First-principles data

Task: estimate the HSE06@PBE result for ordered Sb$_{2}$Se$_{0.5}$Te$_{2.5}$ in Cm, monoclinic (remark: doubtful: the step to a band edge, which was taken from another method's bands, may not hold here).
Answer: calculated band-gap energy 0.37 eV

Task: estimate the DFT (PBEsol) result for ordered Ru$_{2}$Ge$_{0.5}$Si$_{0.5}$ in P-6m2, hexagonal (at 6 GPa).
Answer: mean density of states in a window of roughly ±0.2 eV centred on E$_{F}$ 1.400 states/eV per atom

Task: estimate the PW91 result for CrBiMoSb3 in Pm (-1.2% uniaxial strain along [100]).
Answer: mean density of states in a window of roughly ±0.2 eV centred on E$_{F}$ 0.416 states/eV per atom, spin polarization ratio near the Fermi energy -33.63 % and maximum spin magnetic moment on a single atom 3.540 Bohr magnetons

Q: What does DFT (PBEsol) give for Si$_{2}$VZr in Pmmm, orthorhombic?
A: The E$_{form}$ is -0.41 eV per atom.

Q: What does DFT (PBEsol) give for ordered Sc$_{0.6}$Ga$_{0.4}$N in I4/mmm, tetragonal (+3% biaxial strain in the (100) plane, other dimensions held) (remark: doubtful: the gap is so narrow that the bands may be crossed or inverted)?
A: The calculated minimum vertical band gap is 0.133 eV.

Q: What does DFT (PBEsol) give for ordered Mg$_{0.5}$Cd$_{0.25}$Zn$_{0.25}$O in P3m1, trigonal?
A: The average volume per atom is 13.0 Å3/atom.

Q: What does PET-OMat-S (machine-learned potential) give for tricobalt tetrasulfide in Fd-3m, cubic?
A: The E$_{form}$ is -0.45 eV per atom.
In experiments on it, the formation enthalpy is -360 kJ/mol (298 K, thermochemical tables).

Q: What does PET-OMat-S (machine-learned potential) give for Co$_{2}$NiSi$_{6}$ in I4/mmm, tetragonal (+2.4% biaxial strain in the (001) plane, other dimensions held)?
A: The lowest zone-center optical phonon frequency (negative if imaginary) is 122.4 cm⁻¹.

Task: estimate the DFT (r2SCAN) result for HfTaSnO6 in Imm2.
Answer: E$_{form}$ -2.75 eV per atom

Q: What does DFT (PBEsol) give for barium sulfite in P2$_{1}$/m, monoclinic (on the lattice of PbSO3) (remark: without LO-TO splitting)?
A: The highest phonon wavenumber at q = 0 (without LO–TO splitting) is 952 cm⁻¹.

Q: What does DFT (PBEsol) give for δ2-molybdenum mononitride (-3% uniaxial strain along [0001])?
A: The mean density of states in a window of roughly ±0.2 eV centred on E$_{F}$ is 0.463 states/eV per atom, the average Fermi velocity is 6.918 10⁵ m/s, the elastic strain energy is 19.47 meV/atom and the applied uniaxial stress (σ > 0 for tension) is -21.06 GPa.

Task: estimate the DFT (PBEsol) result for ordered Hf$_{0.5}$Zr$_{0.5}$O$_{2}$ in P-4m2, tetragonal (-2% biaxial strain in the (001) plane).
Answer: lowest zone-center optical phonon frequency (negative if imaginary) 125.3 cm⁻¹ and average electronic part of the relative permittivity 5.356

Q: What does MACE-MPA-0+D3(BJ) (machine-learned potential) give for ordered AlTe$_{0.25}$Se$_{0.5}$S$_{0.25}$ in P3m1, trigonal?
A: The incompressibility is 25 GPa.

Task: estimate the SevenNet-l3i5 (machine-learned potential) result for Co$_{2}$NiPt in P4/mmm, tetragonal.
Answer: lowest zone-center optical phonon frequency (negative if imaginary) 61.53 cm⁻¹

Task: estimate the DFT (PBE) result for B$_{6}$Fe$_{3}$IrNi$_{2}$ in Amm2, orthorhombic.
Answer: mass per unit volume 8.896 g/cc, average nearest-neighbor distance 1.977 Å, a-axis lattice constant 9.235 Å, b-axis lattice constant 2.974 Å, unit cell dimension c 7.366 Å and mean Ir-site bond distance (CN = 7) 2.213 Å

Q: What does DFT (r2SCAN) give for Cu2AgSn in Fm-3m (+4.5% shear strain between [110] and [001])?
A: The mean density of states in a window of roughly ±0.2 eV centred on E$_{F}$ is 0.207 states/eV per atom, the average Fermi velocity is 12.90 10⁵ m/s, the elastic strain energy is 6.005 meV/atom and the shearing stress (τ) is 2.749 GPa.